* CoPt3 in Pm-3m, +1% uniaxial strain parallel to [001]: LDA+SOC magnetic moment 0.64 μB per atom [observed: unstrained Co0.25Pt0.75 (Pm-3m): saturation moment per atom 0.7 μB]
* AsFe2Ni9 in P4/mmm, under an applied pressure of 2.5 GPa: optPBE-vdW magnetic moment 0.85 μB per atom
* TiMo2Co in Imm2, spins parallel: PBEsol magnetic moment 0.28 μB per atom
* C7Cr3Ta4 in R3, up-up-down magnetic order: rMS-RPBEl magnetic moment 0.14 μB per atom
* Fe4Co3 in I4/mmm: r2SCAN magnetic moment 2.40 μB per atom
* Mg7FeO8 in P4/mmm: r2SCAN magnetic moment 0.25 μB per atom
* Co5GePb in P4/mmm: LDA magnetic moment 0.58 μB per atom
* F12FeGe2Mn3 in C2, at the lattice parameters of Mn3FeSn2F12: HSE06 magnetic moment 1.06 μB per atom
* Co5Si3U in P4/mmm, +1.5% (001) biaxial strain: HISS magnetic moment 0.97 μB per atom
* PTi in I41md: WC magnetic moment 0.21 μB per atom
* BiEuInSb in P6/mmm: PBE+U magnetic moment 0.00 μB per atom
* CsCl-type CoSi: PBEsol magnetic moment 0.24 μB per atom
* C4MoSi3 in Fmm2, Aem2 atomic arrangement: HSE06 magnetic moment 0.25 μB per atom
* CoIr2Zr4 in R-3m: PBEsol magnetic moment 0.13 μB per atom
* CuIn2S4Ti in Amm2, at the lattice parameters of In2CuMnS4: PBEsol magnetic moment 0.06 μB per atom
* CaMnO3 in Cmcm: PBEsol+U magnetic moment 0.60 μB per atom
* CsK2O2Rh in I4/mmm, ε_biax = +3% in the (001) plane, all other strains zero: HSE06 magnetic moment 0.33 μB per atom
* IrCo3 in Imm2: AM05 magnetic moment 1.27 μB per atom
* Zn5CuSiO8 in Immm: PBEsol (remark: doubtful: two programs disagree under PBEsol) magnetic moment 0.06 μB per atom
* CrFe3Nb2 in P63/mmc, +1.2% uniaxial strain parallel to [0001]: r2SCAN (remark: doubtful) magnetic moment 0.95 μB per atom
* AlFeRu2 in Fm-3m, ↑↑↓↓ spin order: PBEsol magnetic moment 0.00 μB per atom
* Bi2Mn6P in P-62m: r2SCAN magnetic moment 2.34 μB per atom
* RhCo6 in C2/m, +1.5% biaxial strain in the (001) plane, other dimensions held: r2SCAN magnetic moment 1.76 μB per atom
* InMn2Ta in P4/mmm, (001)-layered antiferromagnetic order: PBEsol magnetic moment 0.00 μB per atom
* BrCl5Cs2KMo in I4mm: LAK magnetic moment 0.30 μB per atom
* Mn2Ni3Pt2V3 in P4/mmm: v2-sregTM magnetic moment 0.77 μB per atom
* BFe2 in I4/mcm, spin spiral with a rotation angle of 120°: PBEsol magnetic moment 0.00 μB per atom [observed: BFe2 (Al2Cu type, I4/mcm): saturation moment per atom 1.28 μB (bulk magnetic measurements)]
* GeMn4SiV2 in P4/mmm, 67% unlike-species pairs, P4/mmm ordering: PBEsol magnetic moment 0.22 μB per atom
* Ge4MnS5 in I4, ferromagnetic configuration: PBEsol magnetic moment 0.50 μB per atom
* NRu2Zr in P4/nmm: vdW-DF2 magnetic moment 0.15 μB per atom
* CrMn2O6Zn in R3, +1.5% (0001) biaxial strain: PBEsol magnetic moment 0.40 μB per atom
* Fe2Ge2Y in I4/mmm: LDA (VWN) magnetic moment 0.14 μB per atom